Within r2SCAN, the (100) surface of MnZn2N3 (Cmc21) (9.4 Å film) (remark: not the ground state) is found to have a largest spin moment on one atom of 1.725 μB. cubic Fr$_{2}$KRuF$_{6}$ (#225) was studied in HISS, where its largest spin moment on one atom equals 0.753 μB. Within r2SCAN, Mg2NiO3 (P-3m1) is found to have a largest spin moment on one atom of 1.667 μB. Within HLE16, FeTi2O5 (Cmcm) is found to have a largest spin moment on one atom of 3.692 μB. Within BEEF-vdW, tetragonal Cs$_{4}$RuO$_{4}$ (#87) (remark: not the ground state) is found to have a largest spin moment on one atom of 1.302 μB. Within AM05+U, monoclinic Ni$_{2}$VPO$_{7}$ (#8) is found to have a largest spin moment on one atom of 1.800 μB. Within HSE06, the (010) surface plane of orthorhombic Mn$_{2}$ZrWO$_{8}$ (#65) (d$_{slab}$ = 10.5 Å) (remark: not the ground state) is found to have a largest spin moment on one atom of 3.543 μB. A neutral V$_\text{Al}$ center (next to 1 P and 3 Sb) in rhombohedral InAl$_{3}$P$_{3}$Sb (#160) (32-site supercell) was studied in r2SCAN+rVV10, where its largest spin moment on one atom equals 0.360 μB. Within r2SCAN, cubic Cs$_{2}$InCrI$_{6}$ (#225) (remark: not the ground state) is found to have a largest spin moment on one atom of 3.255 μB. Within r2SCAN, a (11-20)-oriented film of Gd$_{2}$O$_{3}$ (ca. 7 Å thick) is found to have a largest spin moment on one atom of 6.897 μB. Cs$_{2}$AgFeCl$_{6}$ double perovskite was studied in EV93 (remark: not the ground state), where its largest spin moment on one atom equals 3.907 μB. As measured, it has an ordered moment of 3.5 μB (for Fe, 1.5 K, neutron powder diffraction). The (010) surface of monoclinic lanthanum zinc iridium oxide (La2ZnIrO6) (P21/c) (8.6 Å film) was studied in r2SCAN, where its largest spin moment on one atom equals 0.519 μB.